We ran r²SCAN+rVV10 on Li2AlB2 [R-3m] and found that its net spin moment is 0.00 Bohr magnetons per atom. We ran r²SCAN+D4 on HfPtGe [Pnma] and found that its volumetric mass density is 14.80 g/cm³, its formation energy with respect to competing phases is 93 meV/atom and its DOS at the Fermi level is 0.05 per eV per atom. When La2YbRh2 [Cmmm, orthorhombic] is calculated with GGA-PBE, the net spin moment is 0.00 Bohr magnetons per atom. When FeNiBeSi [F-43m, cubic] is calculated with r²SCAN, the maximum local moment m_max is 1.18 Bohr magnetons, the saturation magnetic polarisation Js is 0.00 T, the spin polarization ratio at the Fermi energy (absolute value) is 0.0 % and the energy change from FM to the most stable non-FM ordering is -76.9 meV per magnetic atom. We ran r²SCAN on calcium sulfate (CaSO4) [I4_1/amd, tetragonal] (remark: without LO-TO splitting) and found that its maximum zone-center phonon frequency (no LO-TO splitting) is 1148 1/cm. As measured, CaSO4 (Cmcm) has a highest zone-centre phonon of 1160 cm⁻¹ (Raman). We ran PBEsol, quasi-harmonic to first order on ThAlGeSi [Cmcm, orthorhombic] and found that its average linear thermal expansion coefficient at 300 K (PBEsol) is 14.9 ×10⁻⁶ K⁻¹, its PBEsol mean coefficient of linear thermal expansion (CLTE) between 300 and 1000 K is 15.7 ×10⁻⁶ K⁻¹ and its PBEsol Grüneisen parameter γ at 300 K is 2.16. We ran r²SCAN on BaIn2Ga2 [I4/mmm, tetragonal] and found that its E_form is -0.47 eV atom⁻¹. We ran DFT-LDA on EuSnCl4 [P4/mmm, tetragonal] and found that its TD-DFT optical penetration depth δp at λ = 30.4 nm is 41.8 nm, its TD-DFT optical penetration depth δp at λ = 58.4 nm is 16.5 nm, its 30.4 nm reflectivity calculated with time-dependent DFT is 0.41 %, its 58.4 nm reflectivity calculated with time-dependent DFT is 2.8 % and its attenuation length at λ = 30.4 nm normalized to its value at λ = 58.4 nm is 2.5. When ZrHS [P4/nmm, tetragonal] is calculated with r²SCAN, the volumetric mass density is 4.78 g/cm³, the cohesive energy per atom is 4.83 eV atom⁻¹ and the DOS at the Fermi level is 0.626 per eV per atom. We ran Boltzmann equation in PET-MAD, on a structure that the potential relaxed and DFT didn't on CaZnPt2O6 [C2/m, monoclinic] (temperature: 300) and found that its mean phonon thermal conductivity κph at 300 K from the Peierls-Boltzmann equation with a learned interatomic potential is 9.49 W/(m·K), its MLIP-BTE lattice thermal conductivity κL in the best-conducting direction at 300 K is 13.74 W/(m·K), its smallest principal value of the MLIP-based BTE lattice thermal conductivity tensor at 300 K is 3.12 W/(m·K), its anisotropy factor κ_lat(max)/κ_lat(min) at T = 300 K from the BTE with MLIP force constants is 4.40, its direction-averaged LTC in the isotopically pure limit at 300 K (MLP-based phonon BTE) is 9.58 W/(m·K) and its MLIP-BTE average phonon linewidth normalized by frequency at 300 K is 2.0 %. When BaSr3Cu8O16 [P-4, tetragonal] is calculated with r²SCAN, the largest eigenvalue of κ_lat (r2SCAN, phonon BTE, T = 300 K) is 9.02 W/(m·K), the cutoff MFP giving half of the total lattice thermal conductivity at 300 K by the BTE with the r2SCAN meta-GGA is 74.8 nm, the direction-averaged phonon thermal conductivity of the isotopically pure crystal at 300 K from the Boltzmann transport equation with r2SCAN is 9.04 W/(m·K) and the fractional four-phonon contribution to the inverse lifetime of heat-carrying phonons at 300 K from Boltzmann transport theory at the r2SCAN level is 4 %. When magnesium orthogermanate (Mg2GeO4) [Fd-3m, cubic] is calculated with r²SCAN, the mean atomic volume is 10.0 Å³/atom. In experiments on it, the volume is 10.01 Å³/atom (diffraction).